At the GFN1-xTB (tight binding) level, PtS (P42/m) shows a calculated direct gap Eg,dir of 0.622 eV. As measured, PtS (P42/mmc) has an optical gap of 1.4 eV (at an unstated temperature, by diffuse reflectance).

At the HSE06 level, rhombohedral Sc3InO6 (scandium indium oxide) (R3, #146) shows a calculated direct gap Eg,dir of 5.632 eV and a median energy of optical excitations of 9.475 eV.

According to DD-RSH-CAM, rhombohedral RbAuF6 (rubidium gold fluoride) (R-3, #148) (biaxially strained by +0.5% in the (0001) plane) has a calculated direct gap Eg,dir of 8.605 eV.

According to HSE06, bixbyite In2O3 (biaxially strained by +1.5% in the (111) plane) has a calculated direct gap Eg,dir of 2.461 eV. As measured, unstrained In2O3 (Ia-3) has a band gap of 2.89 eV.